First-principles data

trigonal Co2NiSi6 (space group P-3m1, trigonal) / PBEsol / density of electronic states g(E) within roughly 0.2 eV on either side of the Fermi level 0.221 states/eV per atom
NbZrN2 (space group P-6m2) / LDA / atomic volume 11.0 Å^3/atom
hexagonal S4SnV (space group P-6m2, hexagonal) / LDA / magnetization M 0.00 μB/atom
hexagonal NbReS2Se2 (space group P-6m2, hexagonal), +1% uniaxial strain along [1-100] / LDA / computed Eg 0.00 eV
Cs2AuInCl6 (space group Pmn21), at 4 GPa / PBE / calculated density 4.843 g/cm^3 / mean nearest-neighbour (NN) spacing 2.635 Å / shortest bond length from Cl to its first coordination sphere 2.369 Å / longest Cl–X distance (X = first-shell neighbor) 2.684 Å / volume change -19.19 %
monoclinic As2In4NP (space group Cm, monoclinic), +2.4% biaxial strain in the (001) plane / LDA / atomic volume 24.1 Å^3/atom
geikielite (MgTiO3) (space group R-3), +2% biaxial strain in the (0001) plane / GLLB-SC / computed minimum direct band gap 5.797 eV; vs lab value: unstrained MgTiO3 (R-3): band gap = 3.7 eV (298 K)
monoclinic GeN8Si5 (space group Pm, monoclinic), +1.2% uniaxial strain along [010] / GFN1-xTB (tight binding) / direction-averaged hole mass mh (harmonic mean) 1.835 m_e / E_strained − E_unstrained 1.594 meV atom⁻¹ / applied uniaxial stress (σ > 0 for tension) 3.667 GPa
MoReS7SeV2, two-dimensional (2D) nanosheet / HSEsol / magnetization M 0.08 μB/atom
orthorhombic CdPbTi2 (space group Pmmm, orthorhombic) / SCAN / density of electronic states g(E) within roughly 0.4 eV on either side of the Fermi level 0.774 states/eV per atom
trigonal As2GeSr (space group P3m1, trigonal) / r²SCAN+D3(BJ) / density of electronic states g(E) within roughly 0.2 eV on either side of the Fermi level 0.472 states/eV per atom / Fermi-surface average of vF 1.916 10⁵ m/s
delta-NNb / PBEsol / atomic volume 10.5 Å^3/atom; vs lab value: volume = 10.52 Å³/atom (diffraction)
trigonal CrHfN3Zr (space group P3m1, trigonal) / WC / magnetization M 0.00 μB/atom
rhombohedral CaP2Zr (space group R-3m, rhombohedral) / MACE-MPA-0 (machine-learned potential) / atomic volume 21.3 Å^3/atom
CGaTa2 MAX phase / PBE / lattice parameter along the a axis 3.122 Å / lattice constant c 13.63 Å / calculated density 12.81 g/cm^3 / mean nearest-neighbour (NN) spacing 2.343 Å / shortest bond length from C to its first coordination sphere 2.183 Å / longest C–X distance (X = first-shell neighbor) 2.183 Å; vs lab value: a = 3.1, c = 13.57 Å (MAX phase), density = 13.05 g/cm³ (theoretical density from lattice parameters)
PtFe3 (space group P2/m) / PBE / calculated density 11.52 g/cm^3 / mean nearest-neighbour (NN) spacing 2.506 Å / lattice parameter along the a axis 2.616 Å / length of lattice vector b 4.094 Å / lattice constant c 4.989 Å / cell angle beta (conventional cell) 101.9 deg
InGa2PAs2 (space group P3m1), -1.2% uniaxial strain along [1-100] / PBE / mean strain normal to the load axis 0.300 %
triclinic HfS4Zr (space group P-1, triclinic) / r²SCAN+rVV10 / computed Eg 1.22 eV
Cd2SSe, two-dimensional (2D) nanosheet / MS2 (remark: doubtful) / EA 4.58 eV
Sr2TiRuO6 (space group P4/mbm), +2% biaxial strain in the (001) plane / SevenNet-l3i5 (machine-learned potential) / atomic volume 12.7 Å^3/atom
monoclinic AlGaO8P2 (space group C2, monoclinic) / LDA (remark: doubtful: it includes the strain energy of another functional's geometry) / formation energy -2.74 eV atom⁻¹
orthorhombic SSn (space group Imm2, orthorhombic), -1.2% biaxial strain in the (010) plane / rev-vdW-DF2 / longest S–X distance (X = first-shell neighbor) 2.913 Å / lattice strain perpendicular to the (010) planes 0.258 %
rhombohedral Fe3Ni4Pt (space group R-3m, rhombohedral), +0.75% biaxial strain in the (0001) plane / EAM (force field) / atomic volume 11.4 Å^3/atom
tetragonal BaO3Ti (space group P4mm, tetragonal), +0.75% biaxial strain in the (001) plane / GW (G₀W₀@PBE) / computed minimum direct band gap 3.788 eV; vs lab value: unstrained BaO3Ti (P4mm): smallest direct gap = 3.05 eV (298 K, optical absorption)